Calculated properties

Cu2Ga2SeTe3 (space group Cm) by BLYP+D3 (remark: doubtful: it includes the strain energy of another functional's geometry) -> E_f -0.3 eV atom⁻¹
Y2Co2Ga (space group #127), neutral Ga vacancy defect, calculated in a cell of 30 atoms by r2SCAN -> average outward breathing displacement of the defect's nearest neighbours 0.327 Å, greatest distance moved by any host atom 0.344 Å
Ca3SiO (space group #74) by HISS -> theoretical largest gap near EF 0.812 eV, theoretical energy gap between occupied and unoccupied states 0.812 eV [observed: band gap 0.87 eV (powder, diffuse reflectance)]
tetragonal STO (space group #140), Zn-for-Ti substitution, site fraction 1/8 by r2SCAN -> substitution energy 9.2 eV
Pd3Sn (space group #166) by AM05 -> V/N 16 Å³ per atom [observed: Pd3Sn (Pm-3m): volume 15.71 Å³/atom (diffraction)]
In4PbGe3Te4 (space group #6) by LDA -> theoretical E_gap 0.0 eV
CaMg3Cu3 (0001) (space group #176), slab thickness = 4.2 Å by r²SCAN+D3(BJ)-ATM -> surface formation energy 1.0 J/m²
In4SbSe3 (space group I4/mmm), (100) surface, 14.7 Å film by r2SCAN -> surface formation energy 0.3 J/m²